formula  space group  case  functional  remark  result  observed
BaCa₂LaCu  P4/mmm, tetragonal  -  MACE-MPA-0 (machine-learned potential)  -  C44 10.54 GPa; Poisson's ratio (Voigt–Reuss–Hill average) 0.280; aggregate compressional wave velocity VP 3.138 km/s; polycrystalline shear wave velocity 1.734 km/s; Debye temperature from elastic constants 170.2 K  -
K₂Al₂Se₃Te  C2, monoclinic  -  DFT-PBEsol  -  lowest Γ-point phonon frequency excluding acoustic modes (imaginary reported as negative) 40.33 cm-1; mean clamped-ion dielectric constant 5.010; n∞ (orientational average) 2.238  -
Al₂SiTe  I-42d, tetragonal  -  PET-OMat-S (machine-learned potential)  -  lowest Γ-point phonon frequency excluding acoustic modes (imaginary reported as negative) 72.34 cm-1  -
VPtAl₂  P4/mmm, tetragonal  -  vdW-DF2  -  density of states N(E) averaged over approximately EF ± 0.2 eV 0.708 states/eV per atom; mean carrier speed at the Fermi energy 3.205 10⁵ m/s; direction-averaged Drude plasma frequency 4.018 eV; basal-plane Drude plasma energy ħω_p 4.201 eV; free-carrier plasma energy in the c direction 3.624 eV; direction-averaged ρλ 12.14 10⁻¹⁶ Ω m²  -
ZnV2O6  Amm2  at 2 GPa  r²SCAN+D3(BJ)  -  lowest Γ-point phonon frequency excluding acoustic modes (imaginary reported as negative) -33.45 cm-1; mean clamped-ion dielectric constant 3.874; n∞ (orientational average) 1.968  -
YMoN₃  Cmcm, orthorhombic  -  DFT-PBEsol  -  bulk modulus B0 154 GPa  -
NiO  R-3m  -3% uniaxial strain along [1-100]  r²SCANh  -  maximum site-projected spin moment 1.668 Bohr magnetons; elastic strain energy 6.859 meV/atom; σ_uniaxial (tensile > 0) -8.023 GPa  unstrained NiO (R-3m): ordered moment 1.94 μB (for Ni, 2 K, neutron powder diffraction)
Mn₂Ni₃Cu  P4/mmm, tetragonal  -  DFT (LDA)  -  magnetization M 0.0 Bohr magnetons per atom  -
Ru₂CuAl  Fm-3m, cubic  -  DFT-r2SCAN  -  density 9.367 g/cm³; average nearest-neighbour interatomic distance 2.564 angstrom; a 5.920 angstrom; average distance from the Ru site to its 12 nearest neighbors 2.696 angstrom  -
Cd₅HgSe₆  P3m1, trigonal  -  PBEsol+D3  doubtful: the gap is so narrow that the bands may be crossed or inverted  calculated direct gap Eg,dir 0.119 eV  -
Zn2STe  R3m  -  DFT-PBEsol  -  lowest Γ-point phonon frequency excluding acoustic modes (imaginary reported as negative) 35.04 cm-1  -
Ni₂CuSn  I4/mmm, tetragonal  -  PET-OMat-S (machine-learned potential)  -  bulk modulus B0 149 GPa  -
InGa₃Al₂P₆  Cm, monoclinic  -  DFT-r2SCAN  -  V/N 21 Å³/atom  -
Na₄HgSb₂  R-3m, rhombohedral  -  PET-OMAD-S+D3(BJ) (machine-learned potential)  -  C44 4.06 GPa; Poisson's ratio (Voigt–Reuss–Hill average) 0.303; aggregate compressional wave velocity VP 2.739 km/s; polycrystalline shear wave velocity 1.457 km/s; Debye temperature from elastic constants 154.8 K  -
Sn₃Mg₃S₅Te  P3m1, trigonal  -  DFT-r2SCAN  -  density 3.447 g/cm³; average nearest-neighbour interatomic distance 2.583 angstrom; a 4.034 angstrom; unit cell dimension c 24.51 angstrom; average distance from the Sn site to its 4 nearest neighbors 2.946 angstrom  -
NaSnI₃  Cmc2₁, orthorhombic  -  DFT-r2SCAN  -  calculated energy band gap 2.3 eV  -